Computed values

Cu6W4S11 (No. 156) / HSEsol / theoretical least direct gap: 2.47 eV / theoretical band gap with spin-orbit coupling: 2.19 eV / density: 5.01 g/cm³ / energy above competing phases: 99 meV/atom
Li2Be(NH2)4 (No. 5) / HSE06 / theoretical least direct gap: 4.47 eV / density: 1.22 g/cm³
Li2TiS3 (No. 12) / HSE06 / theoretical least direct gap: 1.78 eV / density: 2.69 g/cm³ / energy above competing phases: -35 meV/atom
BiCdS2Cl (No. 62) / HSE06 / theoretical least direct gap: 2.83 eV
K3TaTe4 (No. 217) / HSE06 / theoretical least direct gap: 1.91 eV
LiAlS2 (No. 33) / HSE06 / theoretical least direct gap: 5.40 eV
Te18Cl2 (No. 5) / HSE06 / theoretical least direct gap: 0.91 eV
AgNbO3 (R3c) / HSE06 / theoretical least direct gap: 3.57 eV [experiment: AgNbO3 (Pbcm): band gap 2.8 eV (polycrystal, UV-vis absorption)]
SrPS3 (No. 14) / HSE06 / theoretical least direct gap: 4.27 eV
RbK2AlF6 (No. 225) / HSE06 / theoretical least direct gap: 8.26 eV
BaVS3 (No. 9) / r2SCAN / theoretical least direct gap: 0.73 eV
gamma-CuBr / HSE06 / theoretical least direct gap: 2.20 eV [experiment: band gap 3.08 eV]
Hf2TiO6 (P21/c) / HSE06 / theoretical least direct gap: 4.77 eV / theoretical band gap with spin-orbit coupling: 4.69 eV / density: 8.34 g/cm³ / energy above competing phases: 40 meV/atom
ZnSnF6 (No. 148) / PBE0 / theoretical least direct gap: 7.11 eV / density: 4.26 g/cm³ / energy above competing phases: -92 meV/atom
Li2CuTaSe4 (No. 23) / vdW-DF-cx / theoretical least direct gap: 2.01 eV
Ca2CuFeO3S (No. 129) / r2SCAN / theoretical least direct gap: 1.07 eV